Computed values

1. triclinic Al2SSeTe (P1), P1 ordering, 62% unlike pairs: hybrid DFT (HSE06) median photon energy of the optical transitions 6.394 eV
2. TiRu4Al3 (Cmcm): MACE-MPA-0 (machine-learned potential) transverse elastic wave velocity in the polycrystal 3.799 km/s, elastic Debye temperature θD 521.9 K
3. Ag3AuS6 (P1): TM (remark: doubtful: it includes the strain energy of another functional's geometry) E_f 0.18 eV atom⁻¹
4. YCuC (P42/mmc): PET-OMat-S (machine-learned potential) C44 40.48 GPa, VRH Poisson's ratio 0.293, polycrystalline P-wave velocity 5.827 km/s, transverse elastic wave velocity in the polycrystal 3.154 km/s, elastic Debye temperature θD 416.5 K
5. β-H2NiO2: rev-vdW-DF2 C44 35.90 GPa, highest spin magnetic moment among all atomic sites 1.587 μB, VRH Poisson's ratio 0.239; vs experimental value: ordered moment = 2 μB (beta, brucite type, powder, for Ni, neutron diffraction)
6. monoclinic Cr2CdC (Cm), parallel spin alignment: DFT-PBEsol (remark: doubtful) magnetic moment per atom 0.05 μ_B/atom
7. FeB-type manganese monoboride (Pnma): vdW-DF-cx mean density of states in a window of roughly ±0.2 eV centred on EF 0.624 states/eV per atom, spin polarization around the Fermi energy 31.27 %, highest spin magnetic moment among all atomic sites 1.794 μB
8. monoclinic HfZrSi4C6 (Cm), (001) in-plane biaxial strain of -1%: DFT (r2SCAN) direction-averaged hole mass mh (harmonic mean) 0.877 m0, strain-induced change in total energy 2.198 meV/atom, mean in-plane stress (negative in compression) -2.768 GPa